cubic K2SiH6 was studied in r²SCAN, where its lattice parameter a equals 7.747 Å. Experiment gives it a = 7.843 Å (powder X-ray diffraction). Within LDA, the (100) surface of Sr4BiBr5 (C2/m) (9.2 Å film) is found to have an ionization energy of 3.8 eV.